Calculated properties

[BLYP] BiCu3O2(SeO3)2Cl francisite (remark: in its own antiferromagnetic order): magnetic moment = 0.00 Bohr magnetons per atom
[GLLB-SC] orthorhombic CsNbB2O6 [Pmn2_1, orthorhombic], at the r²SCAN equilibrium geometry: calculated band-gap energy = 5.94 eV
[AM05] monoclinic dicopper tin trisulfide [Cc, monoclinic]: lattice parameter a = 6.604 Å, lattice constant b = 11.439 Å, unit cell dimension c = 6.632 Å, unit cell parameter beta = 109.65 °; vs expt.: a = 6.653, b = 11.537, c = 6.665 Å (single crystal, single-crystal X-ray diffraction, on the paper's own axes)
[BEEF-vdW] orthorhombic osmium diboride: elastic stiffness constant C33 = 745 GPa, elastic stiffness constant C44 = 199 GPa, elastic stiffness constant C66 = 191 GPa
[r2SCANh] CoSb3 [Im-3], on the r2SCAN structure: calculated minimum direct band gap = 0.84 eV; vs expt.: band gap 0.03 eV (skutterudite, ultraviolet photoemission spectroscopy)
[r2SCAN] cubic cesium lead chloride: lattice parameter a = 5.674 Å; vs expt.: a = 5.605 Å (perovskite, high-temperature form, above 47 C)
[vdW-DF2] tetragonal calcium carbide [I4/mmm, tetragonal]: lattice parameter a = 3.940 Å, unit cell dimension c = 6.430 Å; vs expt.: a = 3.88 Å
[r2SCAN0] orthorhombic palladium diselenide: lattice parameter a = 5.698 Å, lattice constant b = 5.844 Å, unit cell dimension c = 8.429 Å; vs expt.: a = 5.77, b = 5.91, c = 7.73 Å (orthorhombic puckered pentagonal layered, single crystal, 300 K, Pbca setting, single-crystal X-ray diffraction, on the paper's own axes)